DFT results

RhSi₂ (space group Fm3̄m, cubic) by PET-MAD-S 1.6 (machine-learned potential) => formation enthalpy -0.49 eV/atom
Mg₂ZnBN₃ (space group I4/mmm, tetragonal) by PET-OMAD-S (machine-learned potential) => second-order elastic constant C44 35.04 GPa, VRH Poisson's ratio 0.307, longitudinal acoustic velocity (polycrystalline average) 7.197 km s⁻¹, transverse acoustic velocity vT in polycrystalline form 3.797 km s⁻¹, ΘD (elastic) 577.6 K
SnSi₄Ge₄C (space group Cm, monoclinic) by r2SCAN+SOC => volume 19.9 A^3/atom
ScHfCoZn (space group P4mm, tetragonal), magnetic ordering: ferromagnetic by PBEsol => volume 16.3 A^3/atom
SbAl2B2As5 (space group R3m) by r²SCAN => near-Fermi-level density of states (DOS, window half-width ≈ 0.2 eV) 0.378 states/eV per atom
BaCaMnO₄ (space group I4mm, tetragonal) by HSE06 => theoretical VBM–CBM gap 2.13 eV
PtSi₄ (space group Ccce, orthorhombic) by HSE06 => near-Fermi-level density of states (DOS, window half-width ≈ 0.2 eV) 0.059 states/eV per atom
Zr₆CO₂ (space group P3̄1m, trigonal) by PBEsol (remark: without LO-TO splitting) => top zone-centre optical mode 553 cm^-1
LaAuZnSb₂ (space group P3m1, trigonal) by HSE06 => formation enthalpy -0.71 eV/atom
Co (space group Fm-3m) by MACE-MPA-0 (machine-learned potential) => longitudinal acoustic velocity (polycrystalline average) 6.216 km s⁻¹, transverse acoustic velocity vT in polycrystalline form 3.428 km s⁻¹, ΘD (elastic) 513.0 K [measured: Debye temperature 410 K (cubic); Co (P63/mmc): longitudinal speed of sound 5.73 km/s (polycrystal), transverse speed of sound 3 km/s]
Ba6MgPbO2 (space group Fm-3m), -1% biaxial strain in the (001) plane by r²SCAN => volume 33.6 A^3/atom
Ta₂MoSe₂Te₄ (space group P3m1, trigonal) by PET-OMat-S (machine-learned potential) (remark: doubtful: it includes the strain energy of another functional's geometry) => formation enthalpy -0.39 eV/atom